First-principles data

[phonons at Γ and the response to a field (r2SCAN+rVV10)] Cd3BeTe4 [P-43m]: AMSET input static dielectric constant ε_0 = 10.2, effective phonon energy for polar optical scattering = 21 meV
[AMSET without the carriers' screening of phonons (r2SCAN's bands fitted to HSE06's, with spin-orbit coupling)] ZnInGaO4 [R3m]: electron mobility at 900 K (AMSET) = 24 cm²/Vs, maximum n-type power factor at 900 K (AMSET) = 2.9 μW/(cm K²), AMSET thermopower at n = 10¹⁹ cm⁻³ and T = 900 K = -248 μV/K, zT_max (n-type, 900 K, assumed κ_lat) = 0.21, AMSET electron mobility along the second-best axis at 900 K = 24 cm²/Vs, polar optical phonon scattering rate of electrons in the pure crystal at 900 K = 268.5 per ps
[r²SCAN] Ca4RuO6 [R-3c]: shear modulus = 60 GPa, Young's modulus = 153 GPa
[HSE] MgGa2SnAs4 [I-42m], carriers: electrons: smallest vertical energy difference, up to 5 eV, between the electron band and the next band near the conduction band edge in HSE06 = 0.82 eV
[r²SCAN] Hf6Co16Si7 [Fm-3m]: net spin moment = 0.0 Bohr magnetons per atom
[r²SCAN] SrCd2P2 [P-3m1]: largest principal value of the r2SCAN BTE lattice thermal conductivity tensor at 300 K = 4.46 W/(m K)
[r²SCAN] OsAs4 [C2221]: E_form = -0.1 eV atom⁻¹
[r2SCAN+rVV10] post-perovskite CaPtO3: mean atomic volume = 11 A^3/atom; vs lab value: volume = 11.40 Å³/atom (diffraction)
[r2SCAN+U] cobalt chromate [Cmcm]: min. optical phonon freq. (Γ point) = 139 cm⁻¹
[HSE06+D3] GeSb4S7 [P-3m1]: E_form = -0.2 eV atom⁻¹
[r²SCAN] TbCuO2 [R-3m]: largest principal value of the r2SCAN BTE lattice thermal conductivity tensor at 300 K = 16.33 W/(m K)
[r²SCAN] CaGdPt4 [F-43m]: D_calc = 14.45 g/cm^3, formation energy with respect to competing phases = 5 meV atom⁻¹, cohesive energy = 5.88 eV atom⁻¹, DOS at the Fermi level = 0.72 per eV per atom
[r2SCAN+rVV10] CdZn3S4 [P-43m]: D_calc = 4.39 g/cm^3, formation energy with respect to competing phases = 17 meV atom⁻¹, cohesive energy = 3.23 eV atom⁻¹
[strained cells' levels (r2SCAN, without spin-orbit coupling)] Mo2TeSe3 [P3m1]: electron deformation potential = 2.8 eV
[Boltzmann equation in r2SCAN, with Ac's mass set to 138.9] Ac3BiO7 [Cmcm], temperature: 300, mass of: Ac, mass: 138.9: r2SCAN Boltzmann-transport lattice thermal conductivity κ_lat at 300 K, averaged over x, y and z, with the mass of one element artificially changed = 3.35 W/(m K), phonon thermal conductivity κ_ph in the highest-κ direction at 300 K, from the Boltzmann equation with r2SCAN and a modified mass for one element = 4.50 W/(m K), smallest principal component of the lattice thermal conductivity tensor at 300 K from the Boltzmann transport equation with r²SCAN and a modified mass for one element = 2.14 W/(m K), r2SCAN-BTE phonon thermal conductivity anisotropy factor (highest/lowest direction) at 300 K after changing the atomic mass of one element = 2.10, isotopically pure average lattice thermal conductivity at 300 K (r2SCAN, BTE, one element's mass changed) = 3.35 W/(m K), mean relative phonon linewidth at 300 K (BTE, r2SCAN, one element's mass changed) = 4.47 %
[r2SCAN+rVV10, quasi-harmonic to first order] trigonal tellurium: (∂P/∂T)_V at 300 K (r2SCAN) = 1.19 MPa/K, Grüneisen γ (300 K, r²SCAN + dispersion correction) = 1.01, mean linear thermal expansion coefficient at 300 K from r2SCAN = 19.8 ppm/°C; vs lab value: Grüneisen parameter = 1.28 (thermodynamic), linear thermal expansion coefficient = 16.75 10⁻⁶/K (313 K)
[r²SCAN] rock-salt MgSe [Fm-3m]: κ_lat along the a axis at 300 K from the phonon Boltzmann equation in r2SCAN = 10.65 W/(m K), lattice contribution to the thermal conductivity along b at 300 K (Boltzmann transport, r2SCAN meta-GGA) = 10.65 W/(m K), lattice thermal conductivity along [001] at 300 K obtained by solving the BTE with r2SCAN force constants = 10.65 W/(m K), MFP below which phonons contribute 50% of κ_lat at 300 K (r²SCAN, BTE) = 86.1 nm, directionally averaged lattice thermal conductivity κ_l at 300 K for a monoisotopic composition (Peierls–Boltzmann equation, r2SCAN) = 11.02 W/(m K), 4ph share of heat-carrying phonon scattering at T = 300 K in r2SCAN = 20.9 %
[r2SCAN+rVV10] Pr4SiTe3 [I4/mmm] (remark: 4f moments left out): net spin moment = 0.0 Bohr magnetons per atom
[r²SCAN] CaAg2SnS4 [P-42m]: D_calc = 4.05 g/cm^3, formation energy with respect to competing phases = 72 meV atom⁻¹, cohesive energy = 3.65 eV atom⁻¹
[r2SCAN+rVV10] α-alumina: net spin moment = 0.0 Bohr magnetons per atom
[r2SCAN+rVV10] Na10CaSn12 [I-43m]: theoretical energy band gap = 0.9 eV
[G0W0 with spin-orbit coupling] matlockite-type lead fluorobromide: theoretical energy band gap = 4.0 eV
[r²SCAN] Cu3SiS4 [I-42m]: incompressibility = 90 GPa
[HSE] bismuth sulfide [P21/c]: theoretical minimum direct band gap = 1.22 eV; vs lab value: Bi2S3 (Pnma): smallest direct gap = 1.7 eV (electrodeposited film)
[r²SCAN] Ti3TlN [Cmcm]: mean atomic volume = 15 A^3/atom
[r2SCAN+DMFT at 600 K with a fixed double counting, paramagnetic, with an assumed rate for phonons] FeCo5Ga4 [R-3m], double counting: fixed, bands: r2scan, kelvin: 600: ρ_DMFT(600 K) = 196 μΩ·cm
[r²SCAN] Zr3ZnO [Cmcm]: ρ_ph(300 K) along the best-conducting direction (r2SCAN, SOC-corrected where applicable) = 28.10 μΩ·cm
[r2SCAN, harmonic] HfMoN [P4/nmm]: r²SCAN maximum phonon frequency ω_max = 589 cm⁻¹, minimum r2SCAN phonon frequency at cell-doubling zone-boundary points (negative if imaginary) = 60 cm⁻¹, upper-to-lower edge frequency ratio of the lowest phonon band gap (r2SCAN, 1 if no gap) = 1.35, harmonic vibrational heat capacity per unit volume at 298 K calculated with r2SCAN = 2.61 MJ/(m³·K)
[HSE] ZrTiInN [P63mc], temperature: 300: relative weight of the four-phonon channel in the scattering of phonons that carry heat, from HSE06-based Boltzmann transport at 300 K = 6.8 %, phonon mean free path at which the normalized cumulative κ_L reaches 0.5 (BTE with HSE06, T = 300 K) = 40.7 nm, increase in lattice thermal conductivity on isotopic purification at 300 K (HSE06) = 7.03 %
[r²SCAN] RbCr3S5 [C2/m]: E_form = -1.2 eV atom⁻¹
[r2SCAN+rVV10] Mg2ZnS3 [Cc]: D_calc = 2.71 g/cm^3, formation energy with respect to competing phases = 50 meV atom⁻¹, cohesive energy = 3.83 eV atom⁻¹
[r²SCAN] PdAu2Pb2 [R-3m]: D_calc = 13.41 g/cm^3, formation energy with respect to competing phases = 28 meV atom⁻¹, cohesive energy = 3.45 eV atom⁻¹, DOS at the Fermi level = 0.38 per eV per atom